Simulation summary

| crystal | space group | expt. | method | result |
|---|---|---|---|---|
| Fr6H2Br3Cl | No. 8 | - | PET-MAD-S 1.6+D3(BJ) (machine-learned potential) | V/N 41.1 Å^3/atom |
| Pt3Al | No. 140 | Pt3Al (P4/mbm): formation enthalpy -280 kJ/mol (quoted from the de Boer 1988 and Pretorius 1991 compilations) | BEEF-vdW | E_f -0.68 eV/atom |
| BaIrRhP2 | I-4m2 | - | DFT-r2SCAN | density 8.257 g/cm3; mean nearest-neighbour distance 2.558 angstrom; lattice parameter a 3.941 angstrom; lattice parameter c 12.80 angstrom; mean P-site bond distance (CN = 4) 2.351 angstrom |
| ZrTe2 | No. 166 | - | LDA (VWN) | density of states within about 0.2 eV of the Fermi energy 0.312 states/eV per atom; mean Fermi speed 4.598 10⁵ m/s |
| LiLa2CuO2Se2 | No. 115 | - | DFT-HSE06 | theoretical band gap 3.07 eV |
| SrMgGa2 | No. 225 | - | DFT (LDA) | V/N 21.9 Å^3/atom |
| HfTiPd4Al2 | No. 187 | - | DFT-PBEsol | K0 166 GPa |
| Sr4BaS5 | No. 139 | - | DFT-r2SCAN | E_f -2.46 eV/atom |